LDA predicts that ilmenite-type zinc metasilicate has an atomic volume of 9 Å^3/atom. When ZnSiO3 (C2/c) is measured, the volume is 11.05 Å³/atom (diffraction).

GW (G₀W₀@PBE) gives w-BN (P63mc) (+0.75% biaxial strain in the (0001) plane) a calculated band gap Eg of 6.8 eV. When unstrained BN (hexagonal, P63/mmc) is measured, the band gap is 5.97 eV (bulk).

GGA-PBEsol gives tetragonal nickel(II) selenide (P4₂/mmc) (under uniaxial strain of -1.5% in the [001] direction) a lowest zone-center optical phonon frequency (negative if imaginary) of 119.5 1/cm.

SevenNet-l3i5 (machine-learned potential) predicts that trigonal Hf₃Nb₃Al₂C₄ (P3m1) has a lowest zone-center optical phonon frequency (negative if imaginary) of 36.81 1/cm.

GGA-PBEsol gives rhombohedral LiInCl₂ (R3̄m) (under 9 GPa pressure) an atomic volume of 18 Å^3/atom.

PBE+D3(BJ) predicts that trigonal MoReS₃Se (P3m1) (+3.6% biaxial strain in (0001), no Poisson relaxation) has a magnetization M of 0.1 μB/atom.

GGA-PBEsol predicts that trigonal NaLi₂H₃ (P3̄m1) (under uniaxial strain of +1% in the [112̄0] direction) (remark: without LO-TO splitting) has a highest phonon wavenumber at q = 0 (without LO–TO splitting) of 997 1/cm.

LDA gives a nanosheet of Hf₂ZrS₂Se₄ a calculated direct gap Eg,dir of 1.339 eV.